Q: What does HSE give for polar Pca2₁ Hf$_{0.5}$Zr$_{0.5}$O$_2$ containing Fe on 12.5% of cation sites together with compensating O-site vacancies on 3.12% of O sites (stress-free, one quasi-random Hf14Zr14Fe4O62 cell) (remark: not checked against measurements)?
A: The unit-cell parameter a is 5.257 angstrom, the unit-cell edge b is 5.028 angstrom and the lattice parameter c is 5.073 angstrom.

Q: What does GGA-PBEsol give for zinc blende GaN doped with 16.7% Er on the cation sites (stress-free, one quasi-random Ga40Er8N48 cell) (remark: not checked against measurements)?
A: The unit-cell parameter a is 4.610 angstrom.

Q: What does HSE give for ZrO$_2$ in the polar orthorhombic Pca2_1 structure with Y replacing 6.25% and Si replacing 3.12% of the cations, charge-balanced by vacancies on 1.56% of the O sites (stress-free, one quasi-random Zr29Y2SiO63 cell) (remark: not checked against measurements)?
A: The unit-cell parameter a is 5.271 angstrom, the unit-cell edge b is 5.075 angstrom and the lattice parameter c is 5.102 angstrom.

Q: What does DFT-LDA give for ferroelectric Pca21-phase HfO$_2$ with uncompensated V_O (3.12% of O sites) ((111) film at -2% biaxial strain, Hf32O62 cell) (remark: not checked against measurements)?
A: The unit-cell parameter a is 5.135 angstrom, the unit-cell edge b is 4.936 angstrom and the lattice parameter c is 4.942 angstrom.

Task: estimate the r²SCAN result for zinc blende Al0.67Sc0.33N with B on 16.7% of the cation sites (stress-free, one quasi-random Al24Sc16B8N48 cell) (remark: not checked against measurements).
Answer: unit-cell parameter a 4.466 angstrom

Q: What does DFT-LDA give for layered hexagonal GaN doped with 33.3 cat% Y, held flat (clamped to the wurtzite phase's (0001) plane at +2% biaxial strain, one quasi-random Ga32Y16N48 cell) (remark: not checked against measurements)?
A: The unit-cell parameter a is 3.434 angstrom and the lattice parameter c is 4.878 angstrom.

Task: estimate the DFT-LDA result for Si-doped Pca21 ZrO$_2$, 6.25% of cation sites, with (010)-layered dopants occupying adjacent cation planes in sequence (stress-free, Zr30Si2O64 cell) (remark: not checked against measurements).
Answer: unit-cell parameter a 5.216 angstrom, unit-cell edge b 4.994 angstrom and lattice parameter c 5.026 angstrom

Task: estimate the r²SCAN result for ZrPdSi (Pnma, orthorhombic) (axes b < a < c).
Answer: a-axis lattice constant 6.637 angstrom, unit-cell edge length b 3.897 angstrom and c 7.613 angstrom
Measurements on it find a = 6.59, b = 3.89, c = 7.57 Å (quoted from experiment, on the paper's own axes).

Q: What does GGA-PBEsol give for polar Pca2₁ HfO$_2$ containing Gd on 6.25% of cation sites together with compensating O-site vacancies on 1.56% of O sites ((001) film at +1% biaxial strain, one quasi-random Hf30Gd2O63 cell) (remark: not checked against measurements)?
A: The unit-cell parameter a is 5.299 angstrom, the unit-cell edge b is 5.086 angstrom and the lattice parameter c is 5.043 angstrom.

Q: What does GGA-PBEsol give for full-Heusler Ni$_2$HfSn?
A: The a-axis lattice constant is 6.200 angstrom.
Experiment gives it a = 6.24 Å (diffraction).

Task: estimate the r²SCAN result for B-doped rocksalt GaN with 2.08% of the cation sites substituted (stress-free, one quasi-random Ga47BN48 cell) (remark: not checked against measurements).
Answer: unit-cell parameter a 4.223 angstrom

Q: What does r²SCAN give for LaAuAl$_3$ (I4mm, tetragonal)?
A: The a-axis lattice constant is 4.372 angstrom and the c is 10.910 angstrom.
In the lab, LaAuAl3 (I4mm) shows a = 4.366 Å (295 K).

Q: What does HSE give for HfO$_2$:(Si,Sn) in the polar Pca2₁ phase, on 3.12% and 3.12% of cation sites respectively (stress-free, one quasi-random Hf30SiSnO64 cell) (remark: not checked against measurements)?
A: The unit-cell parameter a is 5.280 angstrom, the unit-cell edge b is 5.017 angstrom and the lattice parameter c is 5.052 angstrom.

Q: What does r²SCAN+rVV10 give for anatase-phase TiO$_2$ in which tin replaces 1 of the titanium atoms in 8 formula units ((101) film at +2% biaxial strain, space group Cm, the ideal anatase cell's axes) (remark: not checked against measurements)?
A: The cell parameter a is 3.746 angstrom, the cell parameter along the b axis is 3.868 angstrom, the c is 9.841 angstrom, the cell volume per formula unit is 35.64 Å³ and the greatest deviation of any interaxial angle from 90° is 1.6 deg.

Task: estimate the DFT-LDA result for rutile TiO$_2$ ((101) film strained 50% of the way to the lattice of WO2, space group P1, the ideal rutile cell's axes) (remark: not checked against measurements).
Answer: cell parameter a 4.572 angstrom, cell parameter along the b axis 4.706 angstrom, c 2.902 angstrom, cell volume per formula unit 31.20 Å³ and greatest deviation of any interaxial angle from 90° 1.9 deg

Q: What does r²SCAN give for Mo$_3$B$_2$ (P4/mbm, tetragonal)?
A: The a-axis lattice constant is 6.0109 angstrom and the c is 3.1444 angstrom.
Experimentally, Mo3B2 (P4/mbm) has a = 6.002, c = 3.146 Å (D5a, tetragonal).